DFT results

When Fe<sub>2</sub>SiO<sub>4</sub> in I-42d is calculated with HSE06, the maximum local moment m<sub>max</sub> is 3.37 μ_B, the magnetization is 0.00 T and the FM stabilisation energy against the most favourable competing order is -22 meV per magnetic atom. Experiment gives Fe2SiO4 (olivine, Pnma) an ordered moment of 4.27 μB (for Fe, 40 K, neutron powder diffraction).
We ran r2SCAN on Hf<sub>5</sub>Fe<sub>2</sub>Cu in P4/mmm (remark: the magnetic order is undecided) and found that its magnetic moment is 0.23 μB/atom.
When MgFeAg<sub>2</sub> in P4/nmm is calculated with r2SCAN (remark: the magnetic order is undecided), the maximum local moment m<sub>max</sub> is 3.06 μ_B, the magnetization is 0.51 T, the abs((N_↑ − N_↓)/(N_↑ + N_↓)) at E<sub>F</sub> is 30 % and the FM stabilisation energy against the most favourable competing order is 1 meV per magnetic atom.
We ran r2SCAN on Sc2MoO6 in P321 and found that its formation energy is -3.07 eV atom⁻¹.
When BaSr<sub>2</sub>Tc<sub>3</sub>O<sub>9</sub> in Imma is calculated with HSE06, the maximum local moment m<sub>max</sub> is 1.59 μ_B, the magnetization is 0.00 T and the FM stabilisation energy against the most favourable competing order is -339 meV per magnetic atom.
We ran r2SCAN on PrTb<sub>2</sub>ScFe<sub>8</sub>Si<sub>4</sub>C<sub>4</sub> in C2/c and found that its bulk modulus is 140 GPa.
When TaPt<sub>2</sub> in I4/mmm is calculated with r2SCAN, the formation energy is -0.81 eV atom⁻¹.
When AgCd<sub>2</sub>AlO<sub>4</sub> in I-42m is calculated with r2SCAN, the volume per atom is 14.3 Å³ per atom.
When Zn<sub>3</sub>Fe<sub>2</sub>SiS<sub>8</sub> in P-4 is calculated with r2SCAN, the mass density is 3.47 g cm⁻³, the formation energy ΔE<sub>cp</sub> relative to the most competing phases is 46 meV atom⁻¹ and the E<sub>coh</sub> is 3.74 eV atom⁻¹.
We ran r2SCAN+rVV10 on Hg<sub>4</sub>Po<sub>3</sub>Te in P-43m and found that its formation energy is -0.06 eV atom⁻¹.
We ran r2SCAN on Ba4Mn2Ti2O11 in P42/mmc (remark: the magnetic order is undecided) and found that its magnetic moment is 0.00 μB/atom.
We ran r2SCAN+U on CuNi<sub>2</sub>PtO<sub>5</sub> in P2<sub>1</sub>/m and found that its formation energy is -0.84 eV atom⁻¹.
We ran PBEsol on Ti<sub>3</sub>Mn<sub>3</sub>GeSi<sub>2</sub> in P-62m and found that its bulk modulus is 200 GPa.
We ran r2SCAN on Sr5CoP4 in P21 and found that its maximum local moment m<sub>max</sub> is 2.15 μ_B, its magnetization is 0.00 T and its FM stabilisation energy against the most favourable competing order is -25 meV per magnetic atom.
When Sc<sub>3</sub>Ga<sub>2</sub> in I4/mmm is calculated with r2SCAN, the shear modulus is 39 GPa and the Young's modulus is 100 GPa.
We ran r2SCAN on GeIrO4 in P-421m and found that its calculated direct gap E<sub>g</sub>^dir is 0.49 eV.
When La4NiMn3O12 in P-1 is calculated with r2SCAN+U, the bulk modulus is 165 GPa.
When Be<sub>3</sub>In<sub>2</sub>O<sub>4</sub> in P6<sub>3</sub>/mmc is calculated with r2SCAN, the formation energy is -2.10 eV atom⁻¹.
When Na<sub>4</sub>BaTe<sub>3</sub> in R-3m is calculated with r2SCAN+rVV10, the formation energy is -1.36 eV atom⁻¹.
We ran PBEsol on HfSn (210) in P2<sub>1</sub>3 and found that its γ<sub>surf</sub> is 1.42 J m⁻².
When Ca<sub>6</sub>Pd<sub>5</sub>RhF<sub>24</sub> in P-1 is calculated with HSE06, the calculated direct gap E<sub>g</sub>^dir is 2.67 eV, the mass density is 4.39 g cm⁻³ and the formation energy ΔE<sub>cp</sub> relative to the most competing phases is 38 meV atom⁻¹.
When Cs<sub>3</sub>NaGe<sub>2</sub>Si<sub>2</sub> in Pnma is calculated with r2SCANh, the formation energy is -0.21 eV atom⁻¹.
We ran r2SCAN+rVV10 on Nb<sub>2</sub>SeS<sub>2</sub> in P1 and found that its calculated VBM–CBM gap is 0.17 eV.
We ran r2SCAN+rVV10 on GaCrGeS<sub>5</sub> in P-1 and found that its mass density is 3.67 g cm⁻³, its formation energy ΔE<sub>cp</sub> relative to the most competing phases is 41 meV atom⁻¹ and its E<sub>coh</sub> is 3.98 eV atom⁻¹.
When Nb<sub>2</sub>V<sub>4</sub>O<sub>9</sub> in P3<sub>1</sub> is calculated with r2SCAN, the magnetization allowing for noncollinear spins is 0.00 T and the stabilisation of the most favourable collinear or non-collinear magnetic structure with respect to FM is 243 meV per magnetic atom.
When GdSc<sub>3</sub>O<sub>6</sub> in P6<sub>3</sub>/m is calculated with r2SCAN, the formation energy is -3.79 eV atom⁻¹.
When Ag<sub>4</sub>ZnS<sub>3</sub> in P2<sub>1</sub> is calculated with PET-MAD, harmonic, on a structure that the potential relaxed and DFT didn't, the lowest zone-center optical phonon frequency (MLIP, imaginary shown as negative) is 5 1/cm, the maximum phonon frequency at Γ from a machine-learned interatomic potential (no NAC) is 318 1/cm, the lowest cell-doubling zone-boundary phonon frequency (MLIP, imaginary modes shown as negative) is 5 1/cm, the frequency of the most unstable phonon mode with a machine-learned interatomic potential (negative, or 0 if all modes are stable) is 0 1/cm, the highest phonon frequency from a machine-learned interatomic potential is 323 1/cm and the MLIP-predicted mean phonon wavenumber is 138 1/cm.
We ran r2SCAN on Sr<sub>2</sub>Ca<sub>2</sub>MnFeNb<sub>2</sub>O<sub>11</sub>F in Cc and found that its maximum local moment m<sub>max</sub> is 3.91 μ_B, its magnetization is 0.00 T and its FM stabilisation energy against the most favourable competing order is -74.6 meV per magnetic atom.
When CaCu4O3 in Pmma is calculated with r2SCAN, the formation energy is -1.16 eV atom⁻¹.
When Ge<sub>5</sub>OSe<sub>4</sub> in P-3 is calculated with r2SCAN+rVV10, the volume per atom is 22.4 Å³ per atom.
We ran r2SCAN+rVV10 on Cu<sub>2</sub>Pd<sub>3</sub>Te<sub>4</sub> in P2<sub>1</sub>/c and found that its magnetic moment is 0.00 μB/atom.
When Cs2ErInBr6 in Fm-3m is calculated with r2SCAN+rVV10, the volume per atom is 39.6 Å³ per atom.